compound, symmetry, functional, ΔE_f [eV atom⁻¹], experiment
KBaLaI6, P-31c, r2SCAN, -1.82, -
AlNbO4, P6422, PBE, -2.79, -
tellurium, P-3m1, r2SCAN+rVV10, 0.08, "Te (amorphous): formation enthalpy 2.7 kcal/mol (298 K, relative to crystalline Te)"
K2CuSb, Cmcm, PBE, -0.32, -
ThFe2Ge2, I4/mmm, r2SCAN, -0.42, -
Rb2O3(ClO4), Imm2, r2SCAN, -0.69, -
VTcI6, P31m, r2SCAN+rVV10, -0.49, -
TlRh5S8, C2/m, r2SCAN, -0.57, -
SmBS3, Pna21, PBE, -1.24, -
CoScF6, P-1, r2SCAN+U, -3.19, -
KCdCrO3, P3m1, r2SCAN, -1.74, -
CsFeZnP2, I-4m2, r2SCAN, -0.48, -
Eu4BiSbO, I4mm, r2SCAN+rVV10, -1.78, -
sulfur tetrachloride, P-1, r2SCAN+D4, -0.28, -
cesium hexabromotantalate(V), R-3, PBE, -1.20, -
FeRhAl2, I4/mmm, r2SCAN, -0.68, -
tin, Cmcm, PBE, 0.07, "Sn (grey, Fd-3m): formation enthalpy -2.1 kJ/mol, or -0.022 eV/atom (298 K, relative to white tin)"
NaLi2BN2, P4_2/mnm, PBE, -0.68, -
AgSeO3, Pnma, r2SCAN, -0.56, -
Co3Al2Si2, Cmmm, r2SCAN, -0.44, -
Rb2Ba(O2)2, Fddd, r2SCAN, -1.51, -
LiPdAs, P6_3/mmc, PBE, -0.55, -
Fe2NiBe4Si2, I4/mmm, r2SCAN, -0.20, -
CsRbAu2I6, I-4m2, r2SCAN+rVV10, -0.78, -
Ra6Pr2Co4O15, Cc, r2SCAN, -2.38, -
HgCdTe2, I-42d, r2SCAN+rVV10, -0.33, -
Au2ThCl6, Ibam, r2SCAN+rVV10, -1.47, -
B33 ZrNi, Cmcm, PBE, -0.48, "formation enthalpy -97.1 kJ/mol (powder, calorimetry)"
Gd7Tl3C2, Cmmm, r2SCAN, -0.47, -
double perovskite Sr2MnReO6, -, r2SCAN, -2.50, -
SnSi2O5, C2/c, r2SCAN, -2.52, -
Li2MnCl4, Cmmm, r2SCAN+U+rVV10, -1.88, -